First-principles data

CoRh [#166], uniaxial strain ε = +1.6% along [0001] / r2SCAN meta-GGA / net magnetization 1.38 Bohr magnetons per atom
BInNSb [#8] / GGA-PBEsol (remark: doubtful: it relaxed to a cell whose proportions differ from the given one's by over 8%) / calculated energy gap 0.00 eV
B₈MoW₃ [#156] / GGA-PBE / a 3.016 angstrom / lattice parameter c 14.04 angstrom / ρ_calc 11.02 g cm⁻³ / average nearest-neighbor distance ⟨dNN⟩ 1.939 angstrom / minimum first-shell distance around W 2.216 angstrom / longest center-to-vertex distance in the W coordination polyhedron 2.375 angstrom
pre-perovskite PTO [#87], under biaxial strain of -1.5% in the (001) plane / PET-MAD-S 1.6 (machine-learned potential) / volume per atom 14.3 Å^3/atom; vs experiment: unstrained PbTiO3 (I4/m): volume 14.65 Å³/atom (293 K, diffraction)
HgPbS₂ [#115] / DFT-LDA / me* 0.24 m0
FeS [P4/nmm] / GGA-PBE (remark: not the ground state) / c-axis Drude plasma frequency 1.121 eV / (ρλ)_avg over directions 10.13 10⁻¹⁶ Ω m² / ρλ figure of merit for basal-plane transport 6.947 10⁻¹⁶ Ω m² / ρ0λ along c 122.0 10⁻¹⁶ Ω m²
Na4AuBiS4 [C2/m], -2.4% uniaxial strain along [010] / GGA-PBEsol / DOS within ~0.2 eV of EF 0.428 states/eV per atom / E(ε) − E(0) 3.040 meV per atom / applied uniaxial stress (σ > 0 for tension) -1.483 GPa
zinc-blende aluminum nitride, under biaxial strain of +1% in the (111) plane / MEAM (force field) / volume per atom 10.5 Å^3/atom; vs experiment: unstrained AlN (P63mc): volume 10.43 Å³/atom (diffraction)
Al₄As₃P [#25] / GGA-PBEsol (remark: doubtful) / hole conductivity effective mass (directional harmonic mean) 0.280 m0
C₅Si₄Sn [#160], at p = 12 GPa / r2SCAN meta-GGA / volume per atom 10.8 Å^3/atom
AlGaO₃ [#8], uniaxial strain ε = +1.5% along [100] / PBE0@PBE / calculated min. direct gap 5.537 eV; vs experiment: AlGaO3 (alloy, R-3c): band gap 6.45 eV (film, XPS energy-loss onset)
h-tungsten(VI) oxide [#191] / MACE-MPA-0 (machine-learned potential) / isotropic shear modulus μ (Hill approximation) 97.61 GPa / modulus of elasticity (Hill average) 244.2 GPa / relative energy E_rel (reference: P4/ncc structure) 4.32 meV per atom / VRH Poisson's ratio 0.251 / longitudinal wave velocity of the polycrystalline aggregate 6.916 km s⁻¹ / polycrystalline transverse sound velocity 3.990 km s⁻¹
GeSi₉ [#160] / SevenNet-0 (machine-learned potential) / stiffness matrix element C44 42.55 GPa / VRH Poisson's ratio 0.284 / estimated Vickers hardness (empirical correlation) 6.906 GPa / longitudinal wave velocity of the polycrystalline aggregate 7.623 km s⁻¹ / polycrystalline transverse sound velocity 4.184 km s⁻¹ / elastic-constant Debye temperature TD 505.9 K
CrMoS₆ [#6] / HSE06 hybrid DFT / calculated energy gap 0.71 eV
O3-NaO₂Sc, under biaxial strain of +3% in the (0001) plane / GGA-PBEsol / volume per atom 12.2 Å^3/atom; vs experiment: unstrained NaO2Sc (R-3m): volume 11.77 Å³/atom (diffraction)
TaVMoO8 [P1], P1 order with 100% unlike pairs / r2SCAN+rVV10 / me* 0.76 m0
Pt2NCl [P-4m2], -1.6% biaxial strain in the (001) plane / PET-OMat-S (machine-learned potential) (remark: without LO-TO splitting) / top zone-centre optical mode 715 cm⁻¹
GeBiSb3Te7 [P3m1] / HSE06 hybrid DFT (remark: doubtful: the step to a band edge, which was taken from another method's bands, may not hold here) / calculated energy gap 0.39 eV
GeSiO4 [Cmmm], +1% uniaxial strain along [100] / WC / calculated min. direct gap 2.587 eV
CoLi₂Mn₃O₈ [#160], under biaxial strain of -1% in the (0001) plane / GGA-PBEsol / volume per atom 9.3 Å^3/atom
cobalt monogermanide (CoGe) [#198], constrained to the CoSi lattice / GGA-PBE / lowest ω_opt(Γ) (< 0 if imaginary) 166.4 cm⁻¹
lanthanum niobate (LaNbO₄) [#65] / GGA-PBE / calculated min. direct gap 2.396 eV; vs experiment: LaNbO4 (monoclinic fergusonite, C2/c): band gap 4.35 eV (powder, UV-vis diffuse reflectance)
GeMoSi [#107], under biaxial strain of +3% in the (001) plane / DFT-LDA (remark: doubtful) / DOS within ~0.2 eV of EF 0.111 states/eV per atom
MgZn2O3 [P-3m1], at 12 GPa / PBE+D4 / lowest ω_opt(Γ) (< 0 if imaginary) 132.8 cm⁻¹ / ε∞ (isotropic average) 4.342